Relaxed structures from a DFT study of SiGe (F-43m) with S on 1.56% of the Si sites (3.7×10²⁰ cm⁻³); ordered alloy, periodic array of neutral dopants, at the undoped r2SCAN lattice

They can include metastable forms, forms that only their symmetry keeps from distorting, and reference structures, such as a clean host or a free molecule. Many lattices were held, and may come from another functional.

A doped cell (64 Ge, 1 S and 63 Si atoms), relaxed in r2SCAN on the undoped crystal's lattice:
128
Lattice="0 11.0936 11.0936 11.0936 0 11.0936 11.0936 11.0936 0" pbc="T T T"
Ge 0 0 0
Ge 2.774 2.774 0
Ge 5.546 5.547 0.003
Ge 8.319 8.32 0
Si 1.39 1.384 1.384
Si 4.161 4.158 1.387
Si 6.936 6.933 1.387
Si 9.71 9.703 1.384
Ge 2.774 0 2.774
Ge 0.008 2.772 2.772
Ge 5.547 2.774 2.774
Ge 2.776 5.547 2.773
Ge 8.32 5.546 2.774
Ge 5.546 8.317 2.773
Ge 11.093 8.32 2.774
Ge 8.322 11.085 2.772
Si 9.714 12.473 4.146
Si 4.161 1.387 4.158
Si 1.391 4.16 4.16
Si 6.933 4.16 4.16
Si 4.161 6.933 4.162
Si 9.706 6.933 4.158
Si 6.933 9.702 4.16
Si 12.48 9.707 4.158
Ge 5.546 0.003 5.547
Ge 2.776 2.773 5.547
Ge 8.32 2.774 5.546
Ge 0.008 5.548 5.548
Ge 5.547 5.546 5.546
Ge 11.091 5.547 5.547
Ge 2.774 8.32 5.546
Ge 8.321 8.317 5.547
Ge 13.866 8.321 5.547
Ge 5.545 11.085 5.548
Ge 11.094 11.093 5.547
Ge 8.393 13.794 5.62
Si 6.936 1.387 6.933
Si 4.161 4.162 6.933
Si 9.706 4.158 6.933
Si 1.39 6.936 6.936
Si 6.931 6.933 6.933
Si 12.482 6.931 6.931
Si 4.157 9.703 6.936
Si 9.705 9.708 6.931
Si 15.256 9.706 6.931
Si 6.92 12.473 6.941
Si 12.479 12.482 6.931
Si 9.714 15.267 6.941
Ge 8.319 0 8.32
Ge 5.546 2.773 8.317
Ge 11.093 2.774 8.32
Ge 2.774 5.546 8.32
Ge 8.321 5.547 8.317
Ge 13.866 5.547 8.321
Ge 0 8.32 8.32
Ge 5.548 8.32 8.32
Ge 11.093 8.319 8.319
Ge 16.64 8.321 8.321
Ge 2.773 11.093 8.32
Ge 8.321 11.093 8.321
Ge 13.868 11.094 8.319
Ge 5.545 13.865 8.329
Ge 11.094 13.867 8.321
Ge 8.322 16.642 8.329
Si 9.71 1.384 9.703
Si 6.933 4.16 9.702
Si 12.48 4.158 9.707
Si 4.157 6.936 9.703
Si 9.705 6.931 9.708
Si 15.256 6.931 9.706
Si 1.387 9.707 9.707
Si 6.931 9.707 9.707
Si 12.48 9.707 9.707
Si 18.03 9.707 9.707
Si 4.157 12.478 9.711
Si 9.705 12.482 9.706
Si 15.256 12.482 9.708
Si 6.933 15.254 9.712
Si 12.48 15.256 9.707
Si 9.71 18.03 9.711
Ge 8.322 2.772 11.085
Ge 5.545 5.548 11.085
Ge 11.094 5.547 11.093
Ge 2.773 8.32 11.093
Ge 8.321 8.321 11.093
Ge 13.868 8.319 11.094
Ge 5.548 11.094 11.094
Ge 11.093 11.094 11.094
Ge 16.64 11.093 11.093
Ge 8.321 13.866 11.097
Ge 13.866 13.867 11.093
Ge 11.093 16.64 11.094
Si 9.714 4.146 12.473
Si 6.92 6.941 12.473
Si 12.479 6.931 12.482
Si 4.157 9.711 12.478
Si 9.705 9.706 12.482
Si 15.256 9.708 12.482
Si 6.931 12.481 12.481
Si 12.482 12.482 12.482
Si 18.041 12.473 12.473
Si 9.706 15.256 12.481
Si 15.246 15.267 12.473
Si 12.477 18.03 12.478
Ge 8.393 5.62 13.794
Ge 16.567 13.794 13.794
Ge 5.545 8.329 13.865
Ge 11.094 8.321 13.867
Ge 8.321 11.097 13.866
Ge 13.866 11.093 13.867
Ge 11.091 13.866 13.866
Ge 13.859 16.642 13.865
Si 15.246 18.035 15.24
Si 9.714 6.941 15.267
Si 6.933 9.712 15.254
Si 12.48 9.707 15.256
Si 9.706 12.481 15.256
Si 15.246 12.473 15.267
Si 12.476 15.254 15.254
S 18.027 15.254 15.254
Ge 8.322 8.329 16.642
Ge 11.093 11.094 16.64
Ge 13.859 13.865 16.642
Ge 16.567 16.713 16.713
Si 9.71 9.711 18.03
Si 12.477 12.478 18.03
Si 15.246 15.24 18.035
Si 18.041 18.035 18.035

A doped cell (64 Ge, 1 S and 63 Si atoms), relaxed in r2SCAN on the undoped crystal's lattice:
128
Lattice="0 11.0936 11.0936 11.0936 0 11.0936 11.0936 11.0936 0" pbc="T T T"
Ge 2.768 2.773 0.005
Ge 5.544 5.546 0.003
Ge 8.32 8.319 0.001
Si 1.379 1.392 1.392
Si 4.156 4.16 1.39
Si 6.933 6.933 1.388
Si 9.711 9.707 1.383
Ge 5.546 2.773 2.772
Ge 8.318 5.545 2.775
Ge 5.544 8.317 2.774
Ge 11.093 8.319 2.774
Ge 8.318 11.081 2.776
Si 9.712 12.499 4.113
Si 4.16 1.387 4.16
Si 1.381 4.163 4.158
Si 6.931 4.158 4.162
Si 4.156 6.931 4.16
Si 9.706 6.933 4.16
Si 6.928 9.699 4.165
Si 12.481 9.708 4.158
Ge 2.774 2.78 5.541
Ge 8.321 2.773 5.547
Ge 5.546 5.548 5.547
Ge 11.091 5.546 5.55
Ge 2.768 8.316 5.547
Ge 8.32 8.317 5.55
Ge 11.084 11.107 5.548
Ge 5.538 11.072 5.556
Ge 8.356 13.76 5.654
Si 6.934 1.387 6.934
Si 4.16 4.16 6.934
Si 9.704 4.16 6.937
Si 1.379 6.928 6.928
Si 6.933 6.931 6.937
Si 12.483 6.931 6.932
Si 4.152 9.691 6.942
Si 9.704 9.709 6.932
Si 15.259 9.711 6.928
Si 12.484 12.486 6.928
Si 9.712 15.3 6.915
Si 6.909 12.422 6.992
Ge 5.553 2.78 8.32
Ge 11.089 2.773 8.326
Ge 2.774 5.549 8.319
Ge 8.324 5.551 8.326
Ge 5.547 8.316 8.326
Ge 11.098 8.325 8.311
Ge 2.772 11.092 8.322
Ge 13.867 11.094 8.32
Ge 5.538 13.858 8.341
Ge 11.084 13.866 8.306
Ge 8.318 16.638 8.333
Ge 13.836 5.548 8.351
Ge 8.322 11.063 8.351
Si 9.701 1.392 9.714
Si 6.936 4.163 9.713
Si 12.464 4.159 9.723
Si 4.166 6.928 9.714
Si 9.715 6.942 9.706
Si 15.255 6.931 9.704
Si 1.385 9.706 9.708
Si 6.932 9.69 9.723
Si 12.482 9.709 9.705
Si 18.029 9.708 9.706
Si 4.152 12.472 9.723
Si 9.704 12.481 9.704
Si 15.259 12.486 9.703
Si 6.928 15.249 9.715
Si 12.481 15.256 9.706
Si 9.711 18.031 9.707
Ge 11.095 0.004 11.092
Ge 8.357 2.817 11.106
Ge 11.092 5.549 11.095
Ge 5.59 5.583 11.106
Ge 2.778 8.321 11.092
Ge 8.322 8.318 11.095
Ge 13.876 8.325 11.089
Ge 5.547 11.088 11.098
Ge 11.098 11.103 11.089
Ge 16.64 11.107 11.103
Ge 8.32 13.864 11.097
Ge 13.881 13.866 11.103
Ge 11.093 16.64 11.095
Si 9.673 4.256 12.514
Si 7.029 6.9 12.514
Si 12.481 6.942 12.472
Si 4.166 9.7 12.486
Si 9.715 9.708 12.472
Si 15.255 9.709 12.483
Si 6.933 12.476 12.483
Si 12.483 12.481 12.483
Si 18.074 12.499 12.475
Si 9.706 15.254 12.481
Si 15.273 15.3 12.475
Si 12.48 18.031 12.477
Ge 11.082 2.817 13.831
Ge 5.59 8.308 13.831
Ge 16.534 13.76 13.831
Ge 13.861 5.551 13.863
Ge 11.092 8.318 13.865
Ge 2.774 11.094 13.865
Ge 8.324 11.088 13.863
Ge 13.836 11.063 13.866
Ge 11.091 13.864 13.867
Ge 13.854 16.638 13.87
Ge 19.29 16.517 13.99
Si 9.673 6.9 15.158
Si 15.273 18.033 15.207
Si 6.936 9.701 15.251
Si 12.464 9.69 15.255
Si 15.195 12.422 15.278
Si 9.704 12.476 15.254
Si 12.472 15.249 15.259
S 17.46 14.687 15.821
Ge 11.082 5.583 16.597
Ge 8.357 8.308 16.597
Ge 5.553 11.094 16.634
Ge 11.089 11.088 16.64
Ge 13.846 13.858 16.65
Ge 13.881 19.405 16.641
Ge 16.534 16.677 16.747
Si 9.701 9.7 18.022
Si 12.464 12.472 18.035
Si 18.074 18.033 18.008
Si 15.195 15.23 18.086
Ge 11.095 8.321 19.41
Ge 8.322 11.094 19.413
Ge 16.64 19.405 19.4
